First-principles data

Within PET-MAD-S 1.6 (machine-learned potential), a neutral Si vacancy (next to 1 Ge, 4 Si and 5 W) in W3MoGeSi7 (I4mm) (24-atom cell, from the pure elements) is found to have a defect formation energy of 1.80 eV.
AlO₃Ti (R3c) was studied in MACE-MPA-0 (machine-learned potential), where its shear modulus (Hill average) equals 81.18 GPa, its Young's modulus (Hill average) equals 214.2 GPa, its highest zone-centre vibration of the computed cell equals 678.2 cm⁻¹, its energy of mixing from Al2O3 and Ti2O3 in the R-3c structure equals 116.2 meV/atom, its Poisson's ratio (Hill average) equals 0.319 and its longitudinal speed of sound in a polycrystal equals 8.488 km/s.
Y substituting for Sc in half-Heusler ScAuSn (F-43m) (6.25% Y) was studied in r²SCAN, where its lattice constant a equals 6.480 Å, its mean distance from the doped site to its 4 nearest neighbours equals 2.879 Å and its change in volume per atom equals 0.720 %.
Ta2VC3 (I4/mmm) was studied in GGA-PBE, where its calculated band gap equals 0.00 eV.
the BiLi₂NbO₆(112̄0) surface (R3̄) (d_slab = 10.4 Å) was studied in GGA-PBEsol, where its calculated smallest direct gap equals 1.067 eV.
Within SevenNet-l3i5 (machine-learned potential), the MoN₂Ti(112̄0) surface (P6̄m2) (d_slab = 4.3 Å) is found to have a surface energy of 2.18 J/m².
The point defect Cl_S (next to 1 Ti and 2 Zr) in S₂Se₂TiZr (Pm) (site fraction 1/8) was studied in r²SCAN+D3(BJ), where its lattice constant a equals 5.966 Å, its lattice constant b equals 3.598 Å, its lattice constant c equals 6.246 Å, its mean distance from the doped site to its 3 nearest neighbours equals 2.665 Å and its change in volume per atom equals 0.343 %.
A two-dimensional crystal of AsB (P6₃/mmc) (3L) was studied in optB88-vdW, where its electron affinity equals 4.88 eV.
the B₁₂Sc(001) surface (Fm3̄m) (d_slab = 11.1 Å) was studied in r²SCAN+rVV10, where its work function equals 5.56 eV.
the HfRe₂(101̄0) surface (P6₃/mmc) (d_slab = 4.5 Å) was studied in r²SCAN, where its density of states within about 0.2 eV of the Fermi level equals 1.352 states/eV per atom.
Within PET-MAD-S 1.6 (machine-learned potential), CGe₂Si₃ (P3m1) is found to have a volume of 17.4 Å³ per atom.
Within GGA-PBE, GeSiN2O (P21) is found to have a lattice constant a of 5.410 Å, a lattice constant b of 5.027 Å, a lattice constant c of 5.429 Å, a density of 3.644 g/cm³, a mean distance to the nearest neighbour of 1.707 Å and a β of the conventional cell of 116.7 °.
Within LDA, the point defect As_Ga× (next to 4 As) in AlAs₂Ga₂P (P3m1) (24-atom supercell, elemental reference states) (remark: doubtful: it includes the strain energy of another functional's geometry) is found to have a defect formation energy of 2.01 eV.
the CrB-type SiSr(001) surface (d_slab = 6.1 Å) was studied in GGA-PBEsol, where its work function equals 3.05 eV.
Within GGA-PBEsol, the fcc Ti(110) surface (d_slab = 17.2 Å) is found to have a mean distance to the nearest neighbour of 2.806 Å, a distance between the film's outermost nuclei of 15.52 Å and a shortest distance between two atoms of 2.730 Å.
AgCo (P4/nmm) was studied in PET-OMat-S (machine-learned potential), where its volume equals 14.4 Å³ per atom.
Within GGA-PBE, Al₂CoNi (I4/mmm) is found to have a bulk modulus of 162 GPa.
The point defect Va_Ga× (next to 4 As) in As₂GaIn₂P (P1) (periodic cell with 24 atoms) was studied in GGA-PBE (remark: doubtful), where its net spin moment of the cell equals 0.204 μB and its largest spin moment on one atom equals 0.042 μB.
The (010) surface of Ba2LaTaO6 (C2/m) (12.1 Å film) was studied in GGA-PBE (remark: doubtful: it includes the strain energy of another functional's geometry), where its surface energy equals 1.10 J/m².
C₆PbSi₅ (P3m1) was studied in r²SCAN, where its calculated widest gap near the Fermi level equals 0.537 eV and its calculated gap between filled and empty levels equals 0.537 eV.
Within GGA-PBE, the point defect Va_Zn× in MoSi2-type Ti₂Zn (periodic cell with 27 atoms) is found to have a mean outward shift of the defect site's first shell of neighbours of -0.010 Å and a largest shift of a host atom of 0.082 Å.
The point defect Va_Te× (next to 3 As) in AsGe₂SbTe₅ (P3m1) (periodic cell with 36 atoms) was studied in rev-vdW-DF2, where its mean outward shift of the defect site's first shell of neighbours equals -0.009 Å and its largest shift of a host atom equals 0.306 Å.
Within optB86b-vdW, a sheet of InGaSSe (R3m) (2 layers) (remark: doubtful) is found to have an electron affinity of 4.26 eV.
Within LDA, a neutral In vacancy in InGa3As4 (P-43m) (32-atom cell, from the pure elements) (remark: doubtful: it includes the strain energy of another functional's geometry) is found to have a defect formation energy of 3.45 eV.
The (11-20) surface of PbAs2O6 (P-31m) (7.5 Å film) was studied in GGA-PBE, where its ionization potential equals 7.27 eV.
In the lab, GeO2 (P42/mnm) shows a band gap of 4.68 eV (rutile, 10 K, optical absorption). Within HSE06@PBE, rutile GeO2 (P42/mnm) is found to have a calculated band gap of 2.96 eV.
Within r²SCAN, the α-cristobalite-like CO₂(001) surface (d_slab = 7.0 Å) is found to have an electron affinity of 3.56 eV.
Within GGA-PBE, the point defect Ge_Sb× (next to 6 Te) in a sheet of GeSb₂Se₂Te₂ (periodic cell with 28 atoms) is found to have a net spin moment of the cell of 0.998 μB and a largest spin moment on one atom of 0.088 μB.
Within GGA-PBEsol, the point defect Ga_Si in GePd₂Si (Pmc2₁) (site fraction 1/8) is found to have a lattice constant a of 3.471 Å, a lattice constant b of 6.196 Å, a lattice constant c of 5.665 Å, a mean distance from the doped site to its 8 nearest neighbours of 2.661 Å and a change in volume per atom of 0.279 %.
Within GGA-PBE, the (001) surface of Ru2GeSi (P21) (4.8 Å film) is found to have a surface energy of 1.99 J/m².
A two-dimensional crystal of HfPtS₄ (P2/m) (2L) was studied in PBE+D3(BJ) (remark: doubtful: the cells may differ in a second way, such as a distortion that only some of them made, so their differences needn't come from the stated change), where its electron affinity equals 5.10 eV.
Within GGA-PBE, Pb substituting for Al in Cu2InAlO4 (P-3m1) (1 in 4) (remark: doubtful) is found to have a net spin moment of the cell of 0.124 μB and a largest spin moment on one atom of 0.016 μB.